monoclinic Mo₂SSe₇W₂ (Cm, #8) ((100)-plane biaxial strain: +0.75%) was studied in PBE+D3(BJ), where its atomic volume equals 20 Å3/atom.

Within PBEsol, orthorhombic AuCdGa₄ (Pmn2₁, #31) (remark: doubtful: the average over energy may be far from the value at the Fermi level itself, and can even change the other way) is found to have a density of states within about 0.4 eV of the Fermi energy of 0.326 states/eV per atom.

Within HSEsol, orthorhombic NbO₄Ru (Cmmm, #65) (+0.8% [100] uniaxial strain) is found to have a net spin moment of 0.2 μB/atom.

Within PBEsol, wurtzite InAs (P63mc) (+0.5% biaxial strain in the (0001) plane) (remark: without LO-TO splitting) is found to have an ω_max(Γ) of 210 1/cm. As measured, InAs (P63mc) has a highest zone-centre phonon of 217.2 cm⁻¹ (nanostructure, 78 K, Raman scattering).

hexagonal CuLuSn (P6₃mc, #186) ((10-10)-plane biaxial strain: -0.8%) was studied in r2SCAN, where its unit-cell edge length c equals 7.068 angstrom, its calculated density equals 9.755 g/cm3, its ⟨d_NN⟩ equals 2.719 angstrom, its shortest Sn–neighbor distance in the first coordination shell equals 2.663 angstrom, its longest Sn bond length in the first coordination shell equals 3.221 angstrom and its (10-10) out-of-plane strain equals 0.507 %. When unstrained CuLuSn (P63mc) is measured, a = 4.464, c = 7.09 Å (powder and single-crystal XRD).

alpha-Ti (P63/mmc) (-2.4% biaxial strain in the (0001) plane, other dimensions held) was studied in r2SCAN, where its density of states within about 0.2 eV of the Fermi energy equals 0.864 states/eV per atom, its Fermi-surface average of v_F equals 3.197 10⁵ m/s, its E_strain equals 18.13 meV/atom and its mean in-plane stress (negative in compression) equals -7.367 GPa.

tetragonal PbTiO3 (P4mm) (+1% biaxial strain in the (001) plane) was studied in PBE (remark: doubtful), where its electron effective mass m* equals 0.76 m_e.

Within PBE+D3(BJ), trigonal MoSSe (P3m1, #156) ((0001)-plane biaxial strain: -0.75%) is found to have a (0001) out-of-plane strain of 0.282 %.

tetragonal MnO₄Pb₂Zn (P4/mmm, #123) was studied in PBE (remark: not the ground state), where its atomic volume equals 16 Å3/atom.

Within PBEsol, ScTlS2 (P63/mmc) (+2% biaxial strain in the (10-10) plane) is found to have a computed electronic band gap of 0.8 eV. In the lab, unstrained ScTlS2 (P63/mmc) shows a band gap of 1.51 eV (optical).

Within PBEsol, cubic BaHf₂O₆Sr (Fm-3m, #225) is found to have a calculated density of 8.038 g/cm3, a ⟨d_NN⟩ of 2.232 angstrom, a lattice constant a of 8.244 angstrom and an average distance from the Ba site to its 12 nearest neighbors of 2.915 angstrom.

Within r2SCAN, orthorhombic Ca₃N₄SrZn₂ (Amm2, #38) ((001)-plane biaxial strain: -0.75%) is found to have a lattice constant a of 5.134 angstrom, a unit cell dimension b of 5.143 angstrom, a unit-cell edge length c of 12.65 angstrom, a calculated density of 3.923 g/cm3, a ⟨d_NN⟩ of 2.076 angstrom and a shortest Sr–neighbor distance in the first coordination shell of 2.525 angstrom.

tetragonal NaLaTi₂O₆ (sodium lanthanum titanate) (P4/mmm, #123) ((110)-plane biaxial strain: +1%) was studied in PBE, where its atomic volume equals 12 Å3/atom.

Within LDA, monoclinic Al₂Ga₂N₃P (Pm, #6) is found to have a heat of formation of -0.9 eV atom⁻¹.

Within PET-OMAD-S (machine-learned potential), rhombohedral AuZn₃ (R-3m, #166) is found to have an atomic volume of 15 Å3/atom. Experiment gives AuZn3 (Pm-3n) a volume of 15.43 Å³/atom (diffraction).

A sheet of S₄SnTi was studied in r2SCAN, where its EA equals 6.3 eV.

Within r2SCAN, rhombohedral YAlO₃ (yttrium monoaluminate) (R-3c, #167) (external pressure of 4 GPa) is found to have an enthalpy difference with respect to the R32 structure of -275.3 meV/atom.

Ca2TiZrO6 (P4/mmm) was studied in r2SCAN+rVV10 (remark: doubtful: it includes the strain energy of another functional's geometry), where its heat of formation equals -3.5 eV atom⁻¹.

Within LDA, a sheet of I₄LiNi is found to have a WF of 5.7 eV.

Within PBE, monoclinic CdP₄Pd (Pc, #7) (remark: doubtful: it includes the strain energy of another functional's geometry) is found to have a heat of formation of -0.1 eV atom⁻¹.

cubic CoCuGaNi (F-43m, #216) was studied in RPBE, where its atomic volume equals 12 Å3/atom.

ZrGeSi4N8 (Pm) was studied in GFN1-xTB (tight binding) (remark: doubtful), where its hole conductivity effective mass (directional harmonic mean) equals 2.267 m_e.

Within EAM (force field), cubic Co₃Cu₅ (Im-3m, #229) (remark: without LO-TO splitting) is found to have an ω_max(Γ) of 277 1/cm.

Within SevenNet-l3i5 (machine-learned potential), Mn2OSe (R-3m) (remark: without LO-TO splitting) is found to have an ω_max(Γ) of 359 1/cm.